Formula & Symmetry & Case & Functional & Remark & Highest zone-center phonon frequency [cm-1] & experiment \\
\hline
Ni2Ga2Sn & P-3m1, trigonal & under biaxial strain of -1.5% in the (0001) plane & CHGNet 0.3.0 (machine-learned potential) & without LO-TO splitting & 192 & - \\
Ag3RbS2 & P-4m2, tetragonal & pressurized to 0.5 GPa & PET-OMat-S (machine-learned potential) & without LO-TO splitting & 218 & - \\
KScPo2 & P63/mmc, hexagonal & - & vdW-DF-C09 & without LO-TO splitting & 227 & - \\
RbCa2Cl5 & Immm, orthorhombic & pressurized to 1.5 GPa & GGA-PBEsol & without LO-TO splitting & 275 & - \\
MgZrNi2 & Fm-3m, cubic & - & PET-MAD-S 1.6 (machine-learned potential) & without LO-TO splitting & 292 & - \\
CaIr2SiGe & I4mm & -1% biaxial strain in the (100) plane & GGA-PBEsol & without LO-TO splitting & 427 & - \\
HgAlSBr & P3m1 & on the lattice of HgAlSCl & HSE06+D3 & without LO-TO splitting & 523 & - \\
ScZr3O & Pm-3m, cubic & - & LDA & without LO-TO splitting & 486 & - \\
CsCl-type LaZn & Pm-3m, cubic & - & PBEsol+SOC & without LO-TO splitting & 122 & - \\
KLa2NbO6 & C2/m, monoclinic & under biaxial strain of +1.5% in the (010) plane & GGA-PBEsol & without LO-TO splitting & 771 & - \\
LaBiO2Te & I4mm & - & MACE-MPA-0+D3(BJ) (machine-learned potential) & without LO-TO splitting & 391 & - \\
full-Heusler MnCo2Al & - & under biaxial strain of -1.2% in the (111) plane & CHGNet 0.3.0 (machine-learned potential) & without LO-TO splitting & 308 & - \\
NiPt2 & I4/mmm, tetragonal & - & BEEF-vdW & without LO-TO splitting & 227 & - \\
RbTaO3 (rubidium tantalate) & R-3, rhombohedral & in the KTaO3 lattice & GGA-PBEsol & without LO-TO splitting & 796 & - \\
tetragonal SrCuO2 & - & under biaxial strain of -1.6% in the (001) plane & r²SCAN & without LO-TO splitting & 575 & unstrained SrCuO2 (Cmcm): highest zone-centre phonon = 580 cm⁻¹ (single crystal, polarized far-infrared reflectivity fit) \\
Sc3LiAl2 & P4/mmm, tetragonal & - & r²SCAN & without LO-TO splitting & 343 & - \\
Li4OBr2 & I4/mmm, tetragonal & - & r²SCAN & without LO-TO splitting & 524 & - \\
Tl2HSBr & P21/m & -2% uniaxial strain along [100] & GGA-PBEsol & without LO-TO splitting & 2482 & - \\
Ti3TaN & Pm-3m, cubic & - & LDA & without LO-TO splitting & 630 & - \\
Ag4TeS7 & P1 & +2.4% biaxial strain in the (001) plane & GGA-PBEsol & without LO-TO splitting & 409 & - \\
Cr2FeAl & Pmmm, orthorhombic & ε_biax = +2.4% in the (001) plane, all other strains zero & GGA-PBEsol & doubtful; without LO-TO splitting & 420 & - \\
CdZn4Se2Te3 & R3m, rhombohedral & in the CdZn4S2Te3 lattice & GGA-PBEsol & without LO-TO splitting & 244 & - \\
NiCu2 & I4/mmm, tetragonal & -1.6% [110] uniaxial strain & GGA-PBEsol & without LO-TO splitting & 261 & - \\
Sc2AgAl & Cmcm, orthorhombic & - & GGA-PBEsol & without LO-TO splitting & 315 & - \\
SbInSe2 & R-3m, rhombohedral & - & r²SCAN & without LO-TO splitting & 146 & - \\
VO (vanadium(II) oxide) & P4/nmm, tetragonal & sheared by +2.25% between the [100] and [001] axes & GGA-PBEsol & without LO-TO splitting & 490 & - \\
CrB-type niobium monoboride & - & under biaxial strain of +3% in the (010) plane & PET-OMat-S (machine-learned potential) & without LO-TO splitting & 543 & - \\
Zr3GeSn2 & P3m1, trigonal & - & GGA-PBEsol & without LO-TO splitting & 237 & - \\
W3Fe5 & P4/mmm, tetragonal & - & GGA-PBEsol & without LO-TO splitting & 278 & - \\
BaYAgTe3 & Cmcm & - & r²SCAN & without LO-TO splitting & 160 & - \\
Hf3FeRh2 & P4/mmm, tetragonal & - & SevenNet-0 (machine-learned potential) & doubtful: it relaxed to a cell whose proportions differ from the given one's by over 8%; without LO-TO splitting & 157 & - \\
Sr2Ru4Ge2AsP & Amm2, orthorhombic & under biaxial strain of +1% in the (100) plane & GGA-PBEsol & without LO-TO splitting & 380 & - \\